First-principles data

At the DFT (PBE) level, germanium on the silicon site (next to 3 Co and 6 Ti) in Co1 Si1 Ti1 [P-62m, #189] (Ge doping level: 11.1%) shows a DOS near E<sub>F</sub> (about ±0.4 eV) of 0.756 states/eV per atom, a spin polarization near E<sub>F</sub> of 0.38 %, a net spin magnetization integrated over the cell of 0.184 μ_B and a largest on-site spin moment of 0.022 μ_B.

At the PBE+D3 level, Ga1 In5 Se6 [Cm, #8] shows a CBM effective mass of 0.07 m₀.

According to DFT (r2SCAN), NiZnS4 [P21/c] has a DOS near E<sub>F</sub> (about ±0.4 eV) of 0.465 states/eV per atom.

According to DFT (LDA), a neutral Ar interstitial in Ge [Ia-3] (32-atom cell) has a DOS near E<sub>F</sub> (about ±0.4 eV) of 0.244 states/eV per atom.

Experiment gives MnNi2Sb (Fm-3m) a volume of 13.50 Å³/atom (diffraction). According to PET-OMat-S (machine-learned potential), Heusler MnNi<sub>2</sub>Sb has a cell volume per atom of 13.8 Å3/atom.

According to GLLB-SC, Bi1 I6 Y1 [R3, #146] has a CBM effective mass of 1.88 m₀.

According to DFT (r2SCAN), Cu3 Sn1(0001) surface [P6<sub>3</sub>/mmc, #194] (8.5 Å slab) has a surface energy σ of 1.03 J/m2.

According to DFT (LDA), a neutral B vacancy (next to 4 P) in B3P2As [I-4m2] (30-atom cell) (remark: doubtful: the moment doesn't fit the electron count, so bands are partly filled on this k-mesh) has a net spin magnetization integrated over the cell of 0.693 μ_B and a largest on-site spin moment of 0.111 μ_B.